Calculated properties

We ran DFT (r2SCAN) on CaGaAlSe<sub>2</sub>S<sub>2</sub> (P2<sub>1</sub>, No. 4) (biaxially strained by +1.6% in the (010) plane, cell otherwise fixed) (remark: without LO-TO splitting) and found that its maximum zone-center phonon frequency (no LO-TO splitting) is 436 1/cm.

We ran PET-MAD-S 1.6+D3(BJ) (machine-learned potential) on Hg4Mg3Se2Te5 (R3m) and found that its cell volume per atom is 32.2 Å³ per atom.

When Sr2OIBr (Ima2) is calculated with DFT (PBEsol) (remark: doubtful), the harmonic mean of the directional hole effective masses is 1.048 mₑ.

When 3R-MoS2 (R3m) (at 2 GPa) is calculated with rev-vdW-DF2, the cell volume per atom is 17.1 Å³ per atom. In the lab, MoS2 (R3m) at ambient pressure shows a volume of 17.73 Å³/atom (diffraction).

We ran DFT (r2SCAN) on Ti<sub>6</sub>Mn<sub>3</sub>TlSn<sub>2</sub> (Cmmm, No. 65) and found that its cell volume per atom is 16.3 Å³ per atom.

We ran DFT (r2SCAN) on Mg<sub>3</sub>Zn<sub>2</sub>Se<sub>2</sub>Te<sub>3</sub> (Imm2, No. 44) and found that its CBM effective mass is 0.19 mₑ.

When aluminum niobate (AlNbO<sub>4</sub>) (P2/c, No. 13) is calculated with vdW-DF2, the cell volume per atom is 10.7 Å³ per atom.

When L21 NbCo<sub>2</sub>Al (biaxially strained by +1.6% in the (001) plane, cell otherwise fixed) is calculated with MACE-MPA-0 (machine-learned potential), the strain energy E<sub>s</sub> is 8.541 meV per atom and the average in-plane stress (tensile positive) is 6.278 GPa.

When MgHg<sub>4</sub>S<sub>4</sub>Se (R3m, No. 160) (ε<sub>biax</sub> = -0.8% in the (0001) plane) is calculated with DFT (PBEsol), the strain energy E<sub>s</sub> is 0.956 meV per atom and the average in-plane stress (tensile positive) is -0.752 GPa.

We ran DFT (LDA) on MoB2 (P63/mmc) and found that its density of states N(E) averaged over approximately E<sub>F</sub> ± 0.4 eV is 0.266 states/eV per atom.

We ran PBEsol+DMFT on tetragonal SRO (I4/mcm, No. 140) (ε<sub>biax</sub> = -1% in the (110) plane) and found that its computed energy band gap is 0.00 eV. In experiments on unstrained SrRuO3 (Pnma), the band gap is 0 eV (a metal, no gap).

When gadolinium niobate (GdNbO<sub>4</sub>) (I4<sub>1</sub>/amd, No. 141) is calculated with PBE0, the magnetic moment per atom is 1.17 μB per atom.

We ran DFT (PBEsol) on lithium platinate (Li<sub>2</sub>PtO<sub>3</sub>) (C2/m, No. 12) (external pressure of 5 GPa) (remark: without LO-TO splitting) and found that its maximum zone-center phonon frequency (no LO-TO splitting) is 612 1/cm.

We ran DFT (r2SCAN) on zinc molybdate (ZnMoO<sub>4</sub>) (C2/c, No. 15) and found that its computed minimum direct band gap is 3.152 eV. In experiments on ZnMoO4 (wolframite, P2/c), the band gap is 3.22 eV.

We ran PET-OMat-S (machine-learned potential) on Mg<sub>2</sub>ZrN<sub>2</sub> (P-3m1, No. 164) ([0001] axis strained by -3%, remaining dimensions unchanged) and found that its lowest zone-center optical phonon frequency (negative if imaginary) is 174.5 1/cm.

We ran hybrid DFT (HSE06) on InGa<sub>4</sub>P<sub>4</sub>Sb (R3m, No. 160) and found that its computed energy band gap is 0.56 eV.